Calculated properties

crystal & space group & functional & result & experiment \\
\hline
Al$_2$BeC$_2$ & P$\bar{3}$m1 & PET-OMat-S (machine-learned potential) & lowest optical phonon frequency at Γ (imaginary shown as negative) -191.1 cm^-1 & - \\
Re$_2$W$_3$ & R$\bar{3}$m & GGA-PBEsol & calculated band gap 0.00 eV & - \\
Ag & - & PET-OMat-S (machine-learned potential) & atomic volume 17.9 Å3/atom & volume 16.87 Å³/atom (diffraction) \\
fcc Ir & Fm-3m & PBEsol+SOC & atomic volume 14.1 Å3/atom & volume 14.15 Å³/atom (diffraction) \\